Calculated properties

Task: estimate the r²SCAN+rVV10 result for MnFe2Ni3 intermetallic (P4/mmm).
Answer: electronic density of states near the Fermi level (within about 0.2 eV) 0.561 states/eV per atom, spin polarisation of the electronic states near the Fermi level -34.27 % and largest on-site spin moment 3.227 Bohr magnetons

Q: What does PET-OMAD-S (machine-learned potential) give for NbWO4 (P21/c) (+4.5% shear strain between [010] and [001])?
A: The strain energy is 2.143 meV/atom and the shear stress τ is 1.505 GPa.

Task: estimate the optB88-vdW result for CdSnPCl (P3m1) (remark: doubtful: it includes the strain energy of another functional's geometry).
Answer: ΔH_f -0.25 eV per atom

Q: What does DFT (PBE) give for gallium aluminum arsenide (Ga2AlAs3) (P3m1) (-2.4% (10-10) biaxial strain, out-of-plane dimension fixed)?
A: The calculated electronic band gap is 0.76 eV.

Q: What does HSEsol give for a sheet of Sn2S3Se (remark: doubtful)?
A: The electron affinity is 5.02 eV.

Task: estimate the DFT-LDA result for Ru3Co5 intermetallic (Pmm2) ((010) in-plane biaxial strain of -1.5%).
Answer: a-axis length 3.466 Å, unit cell dimension b 5.086 Å, lattice constant c 4.908 Å, crystallographic density D_x 11.48 g/cc, average nearest-neighbour interatomic distance 2.382 Å and shortest Co nearest-neighbour distance 2.357 Å

Q: What does MACE-MPA-0 (machine-learned potential) give for hafnium molybdenum nitride (HfMoN2) (P-6m2) (12 GPa) (remark: without LO-TO splitting)?
A: The ω_max(Γ) is 482 1/cm.

Q: What does PBE+D3(BJ) give for AuIn (Pm-3m)?
A: The electronic density of states near the Fermi level (within about 0.2 eV) is 0.448 states/eV per atom and the energy relative to the Cmmm phase is 28.42 meV/atom.

Q: What does DFT (PBE) give for a two-dimensional structure of tungsten selenide (WSe2)?
A: The lowest zone-centre optic mode frequency (negative when imaginary) is 158.5 1/cm.

Task: estimate the DFT (PBE) result for Sr4Bi2O (I4/mmm).
Answer: crystallographic density D_x 5.769 g/cc, average nearest-neighbour interatomic distance 2.905 Å, a-axis length 5.056 Å, lattice constant c 17.66 Å and ⟨d⟩ from the Bi site to its 9 NNs 3.552 Å
In experiments on it, a = 4.995 Å (single crystal, 298 K, single-crystal X-ray diffraction).

Task: estimate the r2SCAN meta-GGA result for ruthenium nickel silicide (RuNiSi2) (P4/mmm).
Answer: lowest zone-centre optic mode frequency (negative when imaginary) 123.5 1/cm

Task: estimate the DFT (PBEsol) result for MnP-type NiSi (Pnma) (+1.6% biaxial strain in the (001) plane).
Answer: a-axis length 5.199 Å, unit cell dimension b 3.406 Å, lattice constant c 5.415 Å, crystallographic density D_x 6.012 g/cc, average nearest-neighbour interatomic distance 2.277 Å and shortest Si nearest-neighbour distance 2.277 Å
When NiSi (Pnma) is measured, a = 5.186, b = 3.331, c = 5.625 Å (powder X-ray diffraction, on the paper's own axes). When unstrained NiSi (Pnma) is measured, the density is 5.92 g/cm³.

Q: What does r²SCAN+D3(BJ) give for lanthanum rhenium oxide (La2ReO5) (P4/n)?
A: The V/N is 14.5 Å^3/atom.

Task: estimate the DFT-LDA result for Ti2NbW3Al10 intermetallic (P4mm) ((110) in-plane biaxial strain of +3%).
Answer: a-axis length 3.856 Å, lattice constant c 16.88 Å, crystallographic density D_x 6.687 g/cc, average nearest-neighbour interatomic distance 2.671 Å, shortest Ti nearest-neighbour distance 2.670 Å and maximum distance from Ti to its first-shell neighbors 2.836 Å

Q: What does DFT (PBEsol) give for niobium vanadium sulfide (NbV3S8) (C2/m)?
A: The total magnetic moment per atom is 0.24 μB per atom.

Q: What does WC give for rubidium copper sulfide (Rb2Cu3S4) (Fmmm)?
A: The ΔH_f is -0.54 eV per atom.